DFT results

- CoCrMn₁₄ (space group P4/mmm), at 16 GPa: MACE-MPA-0 (machine-learned potential) volume 10.3 Å³/atom
- HgSe (space group I4/mmm): r2SCAN (remark: doubtful: it relaxed to a cell whose proportions differ from the given one's by over 8%) volume 26.3 Å³/atom; vs experiment: HgSe (F-43m): volume 28.07 Å³/atom (diffraction)
- Br₃Cl₄Cs₄ISn₂ (space group Amm2): rSCAN hole mass (harmonic mean over directions) 0.250 m_e, median energy of the optical transitions 6.288 eV
- AgCa₂Cl₆Li (space group R3), -1% biaxial strain in the (0001) plane: HSE06 (remark: doubtful) hole mass (harmonic mean over directions) 3.176 m_e
- TiNb3C4 (space group Pmm2): PBEsol (remark: without LO-TO splitting) top optical phonon 603 cm-1
- Ge₂Pb₂Si (space group R3m): PET-OMat-S (machine-learned potential) volume 29.6 Å³/atom
- Ag₂BeGeS₄ (space group I4̄): SOGGA onset of strong absorption (10 per μm) 2.179 eV, reflectance at 589 nm 32.28 %, refractive index at 589 nm 3.608, extinction coefficient at 589 nm 0.275, refractive index at 193 nm 2.303, extinction coefficient at 193 nm 1.810
- CSe₂ (space group P4₂/mnm), at 3 GPa: HSE06+D3 (remark: without LO-TO splitting) top optical phonon 1312 cm-1
- NbSe₄Ti (space group Cmmm): r²SCAN+rVV10 density of states within about 0.2 eV of the Fermi level 0.542 states/eV per atom
- As₂In₃P (space group I4̄m2): HSE06 mean electron mass 0.04 m_e
- cubic perovskite FeO₃Sr, +2% biaxial strain in the (111) plane, other dimensions held: r2SCAN density of states within about 0.2 eV of the Fermi level 0.143 states/eV per atom, spin polarisation near the Fermi level 41.49 %, largest spin moment on one atom 3.439 μB, mean in-plane stress, positive in tension 7.375 GPa; vs experiment: unstrained FeO3Sr (cubic perovskite, Pm-3m): ordered moment 2.7 μB (for Fe, 77 K, stoichiometric, helical order)
- F₃Xe (space group P2₁/c): HSE06+D3(BJ) computed band gap 4.73 eV
- BiGa₂Sr₂ (space group Cmmm), on the lattice of Sr2Sn2Bi: r2SCAN density of states within about 0.2 eV of the Fermi level 0.570 states/eV per atom
- Na₂S₂SbScSe₂ (space group P2/m): HSE06 lattice constant a 6.881 Å, lattice constant b 3.934 Å, lattice constant c 7.172 Å, density 3.930 g/cm³, mean distance to the nearest neighbour 2.738 Å, β of the conventional cell 108.9 °
- AlCu₂Nb (space group P4/mmm): PBEsol bulk modulus 161 GPa
- Al₃Pt₂Ta (space group P4/mmm): MS0 (remark: doubtful: it includes the strain energy of another functional's geometry) energy of formation -0.81 eV/atom
- MgZn3STe3 (space group Amm2): TASK hole mass (harmonic mean over directions) 0.396 m_e
- KS (space group P6₃/mmc), started as NiAs type: PBEsol density of states within about 0.2 eV of the Fermi level 1.016 states/eV per atom, mean Fermi velocity 3.098 10⁵ m/s, energy relative to the P-62m structure 596.5 meV/atom
- Pb4GeSi7 (space group P3m1), at 4 GPa: WC (remark: doubtful: the cell's symmetry or starting geometry may have kept it from a lower structure) density of states within about 0.4 eV of the Fermi level 0.416 states/eV per atom
- GaLaN₂ (space group P3₁21), -2.4% uniaxial strain along [0001]: r2SCAN volume 15.0 Å³/atom
- CsCrP2S7 (space group C2): HISS net moment 0.27 μB/atom
- LaN₂OTa (space group P4mm): SevenNet-l3i5+D3(BJ) (machine-learned potential) shear modulus (Hill average) 80.29 GPa, Young's modulus (Hill average) 208.0 GPa, elastic constant C11 302.2 GPa, elastic constant C12 135.3 GPa, elastic constant C13 85.14 GPa, elastic constant C33 310.8 GPa
- MgRh4Al3 (space group I41/amd): r2SCAN volume 13.5 Å³/atom
- BaO₁₂Sn₄SrTi₂ (space group I4mm), +2% biaxial strain in the (001) plane: PBEsol lattice constant a 5.743 Å, lattice constant c 15.98 Å, density 6.222 g/cm³, mean distance to the nearest neighbour 2.104 Å, shortest distance from Ba to its first shell of neighbours 2.735 Å, longest distance from Ba to its first shell of neighbours 2.945 Å